Calculated properties

HISS+SOC predicts that Sc3LuS4F4 in I4mm ((110)-plane biaxial strain: +0.75%) has a computed energy band gap of 2.1 eV.
HSE06 gives Na2CdZn3AlGaSe8 in P1 a computed energy band gap of 2.5 eV.
r2SCAN predicts that Al2GaP3 in P3m1 ((0001)-plane biaxial strain: -2.4%) has a computed energy band gap of 1.6 eV.
LDA gives ScAlO3 in P21/m (+3% biaxial strain in the (100) plane) a computed energy band gap of 4.8 eV.
HSE06 gives antifluorite dimagnesium silicide (uniaxially strained by +2% along [111]) a computed energy band gap of 0.5 eV. As measured, unstrained Mg2Si (Fm-3m) has a band gap of 0.78 eV (optical indirect gap).
r2SCAN+D3(BJ) gives Cu2Al3 in P-3m1 a computed energy band gap of 0.0 eV.
PBEsol predicts that CaSr3Br8 in I4/mmm (uniaxially strained by +1.5% along [001]) has a computed energy band gap of 3.9 eV.
QSGW predicts that Zn2BeSe3 in P3m1 (at 1 GPa) has a computed energy band gap of 3.9 eV.